2H beta-GaSe was studied in PBE+D3, where its calculated band-gap energy equals 0.92 eV. In the lab, it shows a band gap of 2.0 eV.
Within r²SCAN, Al on the Cd site in CdB4Sn (Pmmm) (1 in 4) is found to have a lattice parameter a of 3.102 Å, a unit-cell edge length b of 4.164 Å, a cell parameter along the c axis of 5.372 Å, an average distance from the dopant site to its 12 nearest neighbors of 2.606 Å and a volume change per atom of -2.717 %.
shandite Ni3Sn2S2 was studied in PET-OMat-S (machine-learned potential), where its V/N equals 16.6 A^3/atom. Measurements on it find a volume of 16.25 Å³/atom (diffraction).
Within AM05, the (001) surface of CoPt (Pmma) (4.6 Å film) is found to have a workfunction of 5.38 eV.
Within PBE0@PBE, a sheet of Bi3SbTe6 (Cm) (1 layer) is found to have a calculated band-gap energy of 1.91 eV.
A neutral N vacancy in TiTaN2 (P-3m1) (36-atom cell) was studied in PBE, where its average DOS within approximately ±0.4 eV of the Fermi level equals 0.566 states/eV per atom.
Within EAM (force field), the (11-20) surface plane of AuAg3 (R-3m) (4.4 Å film) is found to have a surface energy σ of 1.12 J m-2.
Within LDA, the (0001) surface plane of alpha-quartz SiO2 (P3221) (5.5 Å film) is found to have an ionization energy of 8.57 eV. Experiment gives SiO2 (amorphous) an ionisation energy of 9.4 eV.
A neutral H vacancy in alpha-CsHF2 (I4/mcm) (32-atom cell) was studied in PBE0@PBE (remark: doubtful), where its calculated widest DOS gap near the Fermi level EF equals 5.085 eV.
Within r²SCAN, the (100) surface plane of Mg5S3Te2 (I-4m2) (8.6 Å film) (remark: doubtful: it includes the strain energy of another functional's geometry) is found to have a surface energy σ of 0.48 J m-2.
The (100) surface plane of Sc3InN4 (I4/mmm) (6.8 Å film) was studied in SevenNet-0+D3(BJ) (machine-learned potential), where its surface energy σ equals 1.55 J m-2.
Within PET-OMat-S (machine-learned potential), the (0001) surface plane of MnZn3 (P63/mmc) (4.3 Å film) is found to have a surface energy σ of 0.90 J m-2.
Within PBE+rVV10L, W substituting for Nb in TaNbO5 (Immm) (1 in 4) is found to have a calculated widest DOS gap near the Fermi level EF of 1.730 eV and a calculated HOMO-LUMO gap of 0.000 eV.
Within PBE, the (001) surface of PdSbTe (P213) (6.6 Å film) is found to have a surface energy σ of 0.42 J m-2.
Within PBE, Hf substituting for W in NbWCN (P3m1) (1 in 9) is found to have an average DOS within approximately ±0.4 eV of the Fermi level of 0.313 states/eV per atom.
Pb4S3Se (Pmmm) was studied in SevenNet-0 (machine-learned potential), where its isotropic shear modulus μ (Hill approximation) equals 20.24 GPa, its Young's modulus (Voigt–Reuss–Hill average) equals 53.22 GPa, its ν_VRH equals 0.315, its polycrystalline P-wave velocity equals 3.164 km/s, its shear sound speed (polycrystalline) equals 1.645 km/s and its Debye characteristic temperature from elastic data equals 180.8 K.
Within PBEsol, a film, in (0001) orientation, of TaGe2 (about 9 Å thick, with Nb for the outermost Ta) is found to have a workfunction of 4.25 eV.
TaNb2AlCN3 (Pmm2) was studied in MACE-MPA-0 (machine-learned potential), where its ΔEf equals -0.77 eV atom⁻¹.
The neutral Mo self-interstitial in WMoSe4 (Pmmn) (24-atom cell) was studied in rev-vdW-DF2, where its maximum host-atom displacement Δr_max equals 1.047 Å.
Within PBEsol, CdInAlO4 (R3m) is found to have a Debye characteristic temperature from elastic data of 363.1 K.
An atomically thin sheet of BiSbTe3 (R3m) (1 layer) was studied in PBE+D3, where its ionization energy equals 5.08 eV.
The (11-20) surface of MgZnO2 (P3m1) (4.9 Å film) was studied in LDA (remark: doubtful: it includes the strain energy of another functional's geometry), where its surface energy σ equals 1.38 J m-2.
scheelite-type PbWO4 (I41/a) was studied in PBE, where its hole effective mass (harmonic mean over directions) equals 1.556 m₀.
Within r²SCAN, a neutral La vacancy in a sheet of LaTe3 (32-atom cell) is found to have an average DOS within approximately ±0.4 eV of the Fermi level of 0.759 states/eV per atom.
Within PBE, the (010) surface plane of Ti5CN4 (Immm) (4.3 Å film) is found to have a calculated band-gap energy of 0.00 eV.
Within PET-OMat-S (machine-learned potential), GdYSb2 (R-3m) (remark: without LO-TO splitting) is found to have a maximum zone-center phonon frequency (no LO-TO splitting) of 160 1/cm.
BaNiO3-type BaTiS3 was studied in MACE-MPA-0 (machine-learned potential), where its V/N equals 23.6 A^3/atom. Experiment gives it a volume of 22.92 Å³/atom (diffraction).
Fe (Fm-3m) was studied in PBEsol (remark: doubtful), where its average DOS within approximately ±0.2 eV of the Fermi level equals 1.628 states/eV per atom and its ⟨vF⟩ equals 3.740 10⁵ m/s.
A neutral H interstitial in MgCd2STe2 (I-4m2) (30-atom cell) was studied in PBE, where its calculated widest DOS gap near the Fermi level EF equals 1.129 eV and its calculated HOMO-LUMO gap equals 0.000 eV.
The (10-10) surface plane of CsCdBr3 (P63/mmc) (19.8 Å film) was studied in PBEsol, where its ionization energy equals 5.75 eV.
Within r²SCAN, SnGe5 (Imm2) is found to have an average DOS within approximately ±0.2 eV of the Fermi level of 0.009 states/eV per atom.
Within r2SCAN+D3(BJ), a sheet of BiSbSe2Te (R3m) (2 layers) is found to have a cleavage energy of 0.33 J m-2.